Simulation summary

With DFT-r2SCAN, we obtain for a Mo-for-Zn substitution (Mo_Zn) in kesterite CZGS (I-4) (substitution level 1/4) a calculated maximum gap around the Fermi energy of 0.268 eV and a calculated E_gap (HOMO-LUMO) of 0.086 eV. Measurements on undoped Cu2ZnGeS4 (I-4) find a band gap of 2.25 eV (single crystal, spectroscopic ellipsometry at room temperature).

With DFT-PBEsol, we obtain for the (010) surface of RuPdO4 (Cmmm) (9.5 Å film) a DOS within ~0.2 eV of E_F of 0.999 states/eV per atom.

With DFT-r2SCAN, we obtain for a Cd-for-Cu substitution (Cd_Cu) in AsCu3S4 (P-43m) (substitution level 1/12) a cell parameter a of 5.311 Å, an average distance from the impurity site to the 4 nearest atoms of 2.514 Å and a relative variation of the volume per atom of 3.146 %.

With MACE-MPA-0 (machine-learned potential), we obtain for In2MgO6Sn (R3) a formation energy from the elements of -1.98 eV per atom.

With DFT-r2SCAN, we obtain for As substituting for Co (6-fold site) in Ti4Co7Ge6 (Im-3m) (1 in 14) a DOS within ~0.4 eV of E_F of 0.617 states/eV per atom, a degree of spin polarisation around E_F of -4.61 % and a largest local magnetic moment (spin contribution) of 1.323 μ_B.

With r2SCAN+SOC, we obtain for a Rh-for-Si substitution (Rh_Si) in Ta2Si (ditantalum silicide) (I4/mcm) (substitution level 1/8) a substitutional energy of 0.80 eV.

With DFT-PBEsol, we obtain for MgN2Zr (I41/amd) a formation energy from the elements of -1.50 eV per atom.

Calculations on the (11-20) surface of ZrTiNb2N4 (P3m1) (4.5 Å film) with r2SCAN+D3(BJ)-ATM yield a work function of 3.79 eV.